First-principles data

Task: estimate the SevenNet-0 (machine-learned potential) result for TiWCoCu (Pm) (remark: doubtful: it relaxed to a cell whose proportions differ from the given one's by over 8%; without LO-TO splitting).
Answer: ω_max(Γ) 302 cm-1

Q: What does GGA-PBEsol give for VTaO₄ (P2/c, monoclinic)?
A: The average DOS within approximately ±0.4 eV of the Fermi level is 0.446 states/eV per atom, the spin polarisation in the vicinity of the Fermi level is 99.23 % and the largest atomic spin magnetic moment is 1.533 μB.

Q: What does r²SCAN give for MgHg₂STe₂ (Cm, monoclinic)?
A: The direction-averaged hole mass mh (harmonic mean) is 0.147 mₑ.

Q: What does TASK give for indium monosulfide (Pnnm, orthorhombic) (under uniaxial strain of +1.5% in the [100] direction)?
A: The theoretical min. direct gap is 2.777 eV.
In experiments on unstrained InS (Pnnm), the smallest direct gap is 2.45 eV (single crystal, 290 K, electroreflectance).

Q: What does GGA-PBEsol give for CuBiOTe (P4/nmm)?
A: The average DOS within approximately ±0.2 eV of the Fermi level is 0.104 states/eV per atom.

Task: estimate the MACE-MPA-0 (machine-learned potential) result for PdAu₂In (P3m1, trigonal) (under uniaxial strain of -2.25% in the [112̄0] direction).
Answer: elastic strain energy 0.573 meV/atom and uniaxial stress (tension positive) -0.489 GPa

Task: estimate the r²SCAN result for RbZnAuTe₂ (Cmme, orthorhombic) (+1.2% equibiaxial strain in (010)).
Answer: elastic strain energy 0.850 meV/atom and avg. in-plane stress (+ = tension) 0.374 GPa

Task: estimate the r²SCAN+D3(BJ) result for C₅H₅BO₄ (P2₁/c, monoclinic).
Answer: theoretical VBM–CBM gap 2.7 eV

Q: What does LDA give for KSnSb (P6₃mc, hexagonal)?
A: The V/N is 34 Å³/atom.
When KSnSb (P63mc) is measured, the volume is 35.89 Å³/atom (diffraction).

Q: What does GGA-PBEsol give for CrRu₃ (Pm3̄m, cubic) (under uniaxial strain of +2.4% in the [001] direction)?
A: The average DOS within approximately ±0.2 eV of the Fermi level is 1.075 states/eV per atom, the Fermi velocity averaged over the Fermi surface is 4.319 10⁵ m/s, the elastic strain energy is 6.927 meV/atom and the uniaxial stress (tension positive) is 6.646 GPa.

Task: estimate the LDA result for Fe₄CoAl₂ (R3̄m, rhombohedral) (under 6 GPa).
Answer: average DOS within approximately ±0.2 eV of the Fermi level 0.780 states/eV per atom, spin polarisation in the vicinity of the Fermi level 48.27 % and largest atomic spin magnetic moment 1.961 μB

Task: estimate the LDA+SOC result for Zr₅TaSi₄ (P4/m, tetragonal).
Answer: average DOS within approximately ±0.2 eV of the Fermi level 0.647 states/eV per atom

Task: estimate the r²SCAN result for RuSn₂ (I4/mcm, tetragonal) (under uniaxial strain of -0.8% in the [100] direction).
Answer: c-axis length 5.784 Å, crystallographic density Dx 9.581 g/cc, average nearest-neighbor distance 2.784 Å, distance from ruthenium to the closest atom in its first coordination shell 2.784 Å, longest Ru–neighbour distance in the first coordination sphere 2.892 Å and avg. transverse strain εT 0.227 %
When unstrained RuSn2 (I4/mcm) is measured, a = 6.389, c = 5.693 Å (diffraction).

Q: What does r²SCAN give for indium (Pa3̄, cubic)?
A: The optical reflectance for 589 nm light is 91.28 %, the index of refraction at 589 nm is 0.900, the optical extinction coefficient at a wavelength of 589 nm is 6.136, the index of refraction at 193 nm is 0.153 and the optical extinction coefficient at a wavelength of 193 nm is 1.781.
Experimentally, In (I4/mmm) has a refractive index of 1.29 (at 600 nm, 298 K).

Q: What does SCAN+rVV10 give for Sc₅AgAu₄ (P4/mmm, tetragonal)?
A: The V/N is 19 Å³/atom.

Q: What does HSE06 give for tetragonal perovskite barium titanate?
A: The formation energy from the elements is -3.3 eV/atom.
When it is measured, the formation enthalpy is -1659.8 kJ/mol (298 K).

Q: What does r²SCAN+SOC give for platinum silicide (C2/m, monoclinic)?
A: The V/N is 16 Å³/atom.
As measured, PtSi (Pnma) has a volume of 14.95 Å³/atom (diffraction).

Task: estimate the LAK result for hexagonal La2O3 (P-3m1) (-2% uniaxial strain along [11-20]).
Answer: theoretical VBM–CBM gap 4.3 eV
In experiments on unstrained La2O3 (P-3m1), the band gap is 6.0 eV (indirect, approximate).

Task: estimate the MS1 result for vanadium arsenide (I4₁md, tetragonal).
Answer: optical reflectance for 589 nm light 47.74 %, index of refraction at 589 nm 3.618, optical extinction coefficient at a wavelength of 589 nm 2.523, index of refraction at 193 nm 1.644 and optical extinction coefficient at a wavelength of 193 nm 3.005

Task: estimate the PET-OMAD-S (machine-learned potential) result for Y₂ScAlN₄ (Cmmm, orthorhombic).
Answer: lowest q = 0 optical phonon frequency ν_opt (minus sign if imaginary) -208.5 cm-1

Q: What does r²SCAN give for BiTlF₆ (Fm3̄m, cubic) (under uniaxial strain of +2.4% in the [001] direction)?
A: The V/N is 22 Å³/atom.

Q: What does r²SCAN give for W₃MoO₁₂ (Pmm2, orthorhombic) (-1% equibiaxial strain in (010))?
A: The V/N is 14 Å³/atom.

Q: What does GGA-PBEsol give for Ta2PtSiGe (I4/m)?
A: The V/N is 15 Å³/atom.

Q: What does HSE06 give for barium nickelate (Pm3̄m, cubic)?
A: The total magnetic moment per atom is 0.0 μB/atom.

Task: estimate the LDA result for Zr₂Cd₃Ga (Fmmm, orthorhombic).
Answer: average DOS within approximately ±0.4 eV of the Fermi level 0.628 states/eV per atom

Q: What does PET-OMat-S (machine-learned potential) give for Ni₉ZnSb₂ (I4/mmm, tetragonal) (I4/mmm-ordered, unlike-pair fraction 67%)?
A: The formation energy from the elements is -0.1 eV/atom.

Q: What does r²SCAN give for BaCaTi₂O₆ (Pmm2, orthorhombic) (-1.2% equibiaxial strain in (100))?
A: The V/N is 12 Å³/atom.

Q: What does HSE06 give for BaPbIrGe2 (I4mm)?
A: The V/N is 24 Å³/atom.

Task: estimate the GGA-PBEsol result for RbLiPtF₆ (P3̄1m, trigonal).
Answer: formation energy from the elements -1.6 eV/atom

Task: estimate the CHGNet 0.3.0+D3(BJ) (machine-learned potential) result for FeSi2 (Cmce) (-1% biaxial strain in the (010) plane).
Answer: elastic strain energy 1.548 meV/atom and avg. in-plane stress (+ = tension) -1.928 GPa

Q: What does HSEsol give for Pd3Fe7 (C2/m) (spins ferromagnetic)?
A: The total magnetic moment per atom is 2.3 μB/atom.

Task: estimate the GGA-PBEsol result for Ti5W4Al (P4/mmm).
Answer: V/N 16 Å³/atom